First-principles data

DFT (PBE) run on Zr2Zn, (100) film, about 8 Å thick, with Cd for the outermost Zn finished: work function = 3.4 eV
DFT (PBEsol) run on SnGe4 in Cm, #8, Sb at the Sn position (site 2 of 2), site fraction 1/6 finished: density of states within about 0.4 eV of the Fermi level = 0.141 states/eV per atom
DFT (r2SCAN) run on In5PAs4 in I-4m2, (100) surface, 8.7 Å film (remark: doubtful: it includes the strain energy of another functional's geometry) finished: surface energy = 0.6 J/m²
DFT-LDA run on TaSnTe4 in P2/m, #10, 2D sheet, 2-layer slab finished: density of states within about 0.2 eV of the Fermi level = 0.378 states/eV per atom
RPBE run on FeAsTe3, 2D sheet finished: theoretical band gap = 0.0 eV
DFT (PBEsol) run on TiTaAl4 in Amm2, (010) surface, 3.9 Å film finished: work function = 3.9 eV
hybrid DFT (HSE06) run on β-molybdenum disilicide in P6_222, #180 finished: theoretical smallest direct gap = 1.117 eV
DFT (PBE) run on HfZr2TiO8 in P-42m, #111 finished: theoretical widest gap near the Fermi level = 3.448 eV, theoretical gap between filled and empty levels = 3.448 eV
DFT (r2SCAN) run on Li4Zn4As3P in P-43m, #215 finished: lattice constant a = 5.856 Å
HSE06@PBE run on TlGaAlP3 in Imm2, (010) surface, 6.0 Å film finished: electron affinity = 4.6 eV
HSEsol run on (001)-oriented rutile titanium dioxide surface in P4_2/mnm, #136, t_film = 4.4 Å finished: ionization energy = 6.4 eV; vs experimental value: ionisation energy 7.57 eV (single crystal, (001) face, UPS work function plus XPS valence-band edge)
DFT (PBEsol) run on TaMoGe2Si2, (100) film, about 8 Å thick (on the ordered crystal's own axes), with Pd for the outermost Ge finished: density of states within about 0.2 eV of the Fermi level = 0.711 states/eV per atom